Task: estimate the PBEsol+D3 result for Ca2GeSiSr2 (space group P-4m2) (1.5 GPa).
Answer: atomic volume 31.0 Å3/atom

Task: estimate the GGA-PBEsol result for SeZn (space group P6_3mc) (uniaxial [11-20] strain of -1.6%).
Answer: average strain perpendicular to the loading direction 0.483 %

Task: estimate the PBEsol+D3 result for InO3Sn (space group P-31m) ((0001)-plane biaxial strain: -0.8%).
Answer: E_strained − E_unstrained 1.105 meV atom⁻¹ and average in-plane stress (σxx + σyy)/2 (tensile > 0) -1.268 GPa

Q: What does GGA-PBEsol give for rhodplumsite (Pb2Rh3S2) ((0001)-plane biaxial strain: -0.8%)?
A: The atomic volume is 18.3 Å3/atom.

Task: estimate the mBEEF result for B2 CuPd.
Answer: atomic volume 13.1 Å3/atom
Measurements on it find a volume of 13.34 Å³/atom (diffraction).

Q: What does r²SCAN give for Mg2N4TaZr (space group Imma) (Imma site ordering, fraction of unlike pairs = 62%)?
A: The electronic DOS in a window of about ±0.4 eV centered on the Fermi energy is 0.136 states/eV per atom and the energy difference ΔE with respect to the P2/m ordered configuration is 17.40 meV atom⁻¹.

Task: estimate the rVV10 result for C2H3AuClN (space group P2_1/m) (1.5 GPa) (remark: without LO-TO splitting).
Answer: highest Γ-point phonon frequency 3033 cm^-1

Task: estimate the optB86b-vdW result for MoNbS6Ti (space group P3m1) ((0001)-plane biaxial strain: -2%) (remark: doubtful: the average over energy may be far from the value at the Fermi level itself, and can even change the other way).
Answer: electronic DOS in a window of about ±0.2 eV centered on the Fermi energy 0.415 states/eV per atom

Task: estimate the SCAN+rVV10 result for AlInS2 (space group R-3m).
Answer: formation enthalpy -0.92 eV per atom

Q: What does r²SCAN give for AsAuCuK4P (space group Cm) (3 GPa)?
A: The atomic volume is 25.1 Å3/atom.

Task: estimate the r²SCAN result for cubic CoGe ((001)-plane biaxial strain: -3.6%).
Answer: E_strained − E_unstrained 31.10 meV atom⁻¹ and average in-plane stress (σxx + σyy)/2 (tensile > 0) -12.01 GPa

Q: What does BEEF-vdW give for La4Ni8AgPtSb6 (space group I-42m) (remark: doubtful: it includes the strain energy of another functional's geometry)?
A: The formation enthalpy is -0.64 eV per atom.

Task: estimate the PBE+U result for ScCo2NbO6 (space group R3).
Answer: maximum spin magnetic moment on a single atom 2.710 Bohr magnetons

Q: What does LAK give for CaH4K2 (space group I4/mmm) (remark: doubtful)?
A: The electron band mass is 0.87 mₑ.

Q: What does GGA-PBEsol give for CaO8STeZn (space group P3m1)?
A: The atomic volume is 14.0 Å3/atom.

Task: estimate the r²SCAN result for Sr2LiAl7 (space group P-4m2).
Answer: atomic volume 22.3 Å3/atom

Task: estimate the PET-MAD-S 1.6 (machine-learned potential) result for AsB4NP2 (space group P3m1).
Answer: lowest zone-centre optic mode frequency (negative when imaginary) 137.0 cm^-1

Task: estimate the WC result for AgGaU (space group P6_3/mmc).
Answer: theoretical bandgap 0.00 eV

Q: What does r²SCAN give for CrMg3 (space group I4/mmm)?
A: The formation enthalpy is 0.16 eV per atom.

Q: What does SCAN+rVV10 give for Co7Fe (space group P-6m2) (remark: doubtful: it includes the strain energy of another functional's geometry)?
A: The formation enthalpy is 0.02 eV per atom.

Q: What does GGA-PBEsol give for Ag3BiSe4 (space group C2/m)?
A: The a-axis lattice constant is 10.95 angstrom, the unit-cell parameter b is 7.879 angstrom, the lattice parameter c is 4.118 angstrom, the mass per unit volume is 7.934 g/cm^3, the average nearest-neighbour interatomic distance is 2.660 angstrom and the β angle of the conventional unit cell is 90.47 °.

Q: What does MACE-MPA-0 (machine-learned potential) give for Al3MnSn2Y3 (space group P-62m)?
A: The formation enthalpy is -0.52 eV per atom.

Q: What does GGA-PBEsol give for FeP2S4 (space group C2/m)?
A: The atomic volume is 15.9 Å3/atom.

Task: estimate the LDA result for ILiO2 (space group Cmcm) (remark: doubtful: it relaxed to a cell whose proportions differ from the given one's by over 8%).
Answer: lowest zone-centre optic mode frequency (negative when imaginary) 69.77 cm^-1